We ran PBEsol on Lu3TaN4 (Cmmm) and found that its lowest optical phonon frequency at Γ (imaginary shown as negative) is 111.2 cm⁻¹.

We ran HSE06 on Tl3RbS2 (P-4m2) (at 0.5 GPa) (remark: doubtful) and found that its computed bandgap is 0.40 eV.

We ran RPA@r2SCAN on HfTiNiSi3 (Amm2) and found that its formation energy is -0.42 eV per atom.

When BaSnSSe (Pmm2) is calculated with LMBJ, the hole effective mass (harmonic mean over directions) is 0.278 m0.

We ran rVV10 on VBrCl (P3m1) (remark: not the ground state) and found that its magnetic moment per atom is 1.00 Bohr magnetons per atom.

When La2Ni2Zn (Immm) is calculated with r2SCAN+rVV10, the formation energy is -0.32 eV per atom.

When GaCuO₂ (C2/m) is calculated with PBEsol (remark: doubtful: it relaxed to a cell whose proportions differ from the given one's by over 8%), the elastic constant C44 is 29.87 GPa, the highest Gamma-point phonon wavenumber of the calculated cell is 705.3 cm⁻¹, the Poisson's ratio (Voigt–Reuss–Hill average) is 0.336, the vL (polycrystal) is 6.300 km/s, the speed of sound (shear waves, polycrystal) is 3.130 km/s and the Debye temperature from elastic wave velocities is 471.0 K.

When Ni₂Ga₂Sn (P3̄m1) is calculated with PBEsol, the lowest optical phonon frequency at Γ (imaginary shown as negative) is 92.12 cm⁻¹.

We ran mBEEF on LaScInN₃ (Imm2) and found that its formation energy is -1.05 eV per atom.

When CuCd₂InS₄ (I4̄2m) is calculated with BLYP+SOC, the computed bandgap is 0.31 eV.

When 1T-palladium disulfide (P3̄m1) is calculated with SCAN+rVV10, the atomic volume is 17.7 Å³ per atom. Measurements on PdS2 (Pbca) find a volume of 18.99 Å³/atom (diffraction).

When Heusler NbRu₂Al is calculated with SevenNet-0 (machine-learned potential), the lowest optical phonon frequency at Γ (imaginary shown as negative) is 28.17 cm⁻¹.

We ran r2SCAN on GaPSSe3 (P1) and found that its formation energy is -0.40 eV per atom.

We ran optB88-vdW on ordered YGa₀.₅Al₀.₅ (P4/mmm) and found that its computed bandgap is 0.00 eV.

When Mg₂TiGeO₆ (R3) is calculated with r2SCAN0, the computed bandgap is 6.10 eV.

We ran HSE03 on Al₂At₃ (I4₁/amd) (remark: doubtful: the k-mesh, or the interpolation on it, may be too coarse) and found that its density of electronic states g(E) within roughly 0.2 eV on either side of the Fermi level is 0.112 states/eV per atom.

When CsK₂InCl₆ (R3) is calculated with HSE06 (remark: without LO-TO splitting), the highest Γ-point phonon frequency is 265 cm⁻¹.

We ran PBEsol on Sr₄MgSe₅ (R3̄m) and found that its formation energy is -1.89 eV per atom.

When Hf₂Nb₂Al₃ (P6/mmm) is calculated with BLYP, the atomic volume is 18.7 Å³ per atom.

We ran PBEsol on AlB₃N₄ (P4̄m2) (pressure: 6 GPa) and found that its lowest optical phonon frequency at Γ (imaginary shown as negative) is 278.3 cm⁻¹, its lattice thermal conductivity at 300 K, averaged over x, y and z is 255.9 W/m-K, its lattice thermal conductivity κ⊥ (normal to c) at 300 K is 302.0 W/m-K, its κL along the c axis at 300 K is 163.8 W/m-K and its average lattice thermal conductivity of the isotopically pure crystal at 300 K is 284.6 W/m-K.

We ran PBEsol+DMFT on V₂S₅ (divanadium pentasulfide) (C2/c) (using the Ta₂S₅ cell parameters) and found that its maximum PM-phase persistent d-shell moment is 0.102 μ_B, its largest instantaneous d-shell moment m_inst is 1.771 μ_B and its quasiparticle mass renormalization is 1.185.

We ran r2SCAN on DyTi₂Co₂ (Fmmm) (remark: doubtful: the cell isn't fully relaxed) and found that its atomic volume is 16.7 Å³ per atom.

We ran PBEsol on Ca₂CuSi (Amm2) and found that its electrical resistivity at 300 K is 26.7 μΩ·cm.

We ran LDA on YAl2 (P6/mmm) (-2% biaxial strain in the (0001) plane) (remark: without LO-TO splitting) and found that its highest Γ-point phonon frequency is 404 cm⁻¹.

When NiAg₄Sn (C2/m) is calculated with PBEsol, the computed bandgap is 0.00 eV.

We ran HISS on SnSi₆C (Pm) ((100) biaxial strain, ε = -1.5%) and found that its computed bandgap is 0.00 eV.

When Hf₄NiSi (I422) is calculated with PBEsol, the electrical resistivity at 300 K is 100.2 μΩ·cm.

When Sc3InN4 (I4/mmm) (+2% uniaxial strain along [001], other dimensions held) is calculated with r2SCAN, the energy difference ΔE with respect to the unstrained lattice is 4.520 meV/atom and the uniaxial stress σ (positive in tension) is 6.377 GPa.

We ran evGW@r2SCAN on TiZr₂S₃Se₃ (P3m1) and found that its computed Eg^dir is 1.597 eV.

We ran TM on PdIn (P63/mmc) and found that its formation energy is -0.38 eV per atom. As measured, PdIn (Pm-3m) has a formation enthalpy of -122.8 kJ/mol (powder, 320 K, liquid-tin solution calorimetry).

When Ga₃BP₃Sb (P3m1) is calculated with PBEsol, the bulk modulus is 80 GPa.

We ran EV93 on NaPtPS₂O₂ (Ima2) and found that its mean high-frequency relative permittivity is 3.489 and its orientationally averaged refractive index in the long-wavelength limit is 1.868.